Simulation summary

r2SCAN run on CuPd5S8 [F-43m] finished: magnetic moment = 0.00 μB/atom
r2SCAN run on KCuSn3 [I4mm, tetragonal], (101) face finished: adsorption energy of whole CH4 in r2SCAN = -0.11 eV
r2SCAN run on BePbP2 [I-42d] finished: binding energy of a hydrogen-like donor = 15.3 meV, orbital radius of a hydrogen-like donor = 26.5 Å, static permittivity that screens a point charge = 17.2
r2SCAN run on Pa15SbN16 [Im-3m, cubic] finished: density = 12.91 g/cm³, energy above competing phases = 197 meV/atom, cohesive energy = 7.02 eV/atom, states at Fermi level = 0.63 per eV per atom
r2SCAN run on LaNi2Rh3 [P6/mmm, hexagonal], (11-20) face, no spin finished: surface energy = 2.04 J/m2
r2SCAN+rVV10 run on CrSbSe4 [C2/m, monoclinic] (remark: the magnetic order is undecided) finished: largest atomic moment = 2.81 μB, magnetisation = 0.00 T, size of the spin polarisation at Fermi level = 0.00 %, lead of parallel spins over the best other order = -1 meV per magnetic atom
LDA run on Hf2AlN MAX phase finished: bulk modulus = 173 GPa
the study of doping limits (r2SCAN, against HSE06's band edges) run on CaTi(BO3)2 [R-3, rhombohedral] finished: n-type doping limit below the conduction-band bottom = -0.23 eV, p-type doping limit above the valence-band top = 1.68 eV
r2SCAN run on Sc2SbS [R-3m, rhombohedral] finished: shear modulus = 53 GPa, Young's modulus = 131 GPa
r2SCAN+rVV10 run on Zr2S3 [C2/m] finished: shear modulus = 52 GPa, Young's modulus = 129 GPa
r2SCAN+rVV10 run on Sc2Ti2O7 [C2/m, monoclinic] finished: electron effective mass = 4.39 m_e
r2SCAN run on Bi3In5O12 [Ia-3d, cubic] finished: magnetic moment = 0.00 μB/atom
r2SCAN+rVV10 run on Li4CrO5 [P-1, triclinic], (11-1) face finished: semilocal ionisation energy = 5.89 eV, semilocal electron affinity = 4.50 eV
PBEsol ΔSCF, scaled to measurement run on Ca2(O2)F2 [C2/m, monoclinic] finished: estimated energy of Ce³⁺'s lowest 4f-5d absorption = 3.21 eV
r2SCAN+rVV10 run on LaNi4Bi12 [Im-3] finished: shear modulus = 21 GPa, Young's modulus = 59 GPa
HSE06 run on RbLuO2 [R-3m] finished: calculated least direct gap = 5.11 eV, calculated band gap with spin-orbit coupling = 4.98 eV, density = 7.41 g/cm³, energy above competing phases = -84 meV/atom [experimental value: density 7.6 g/cm³]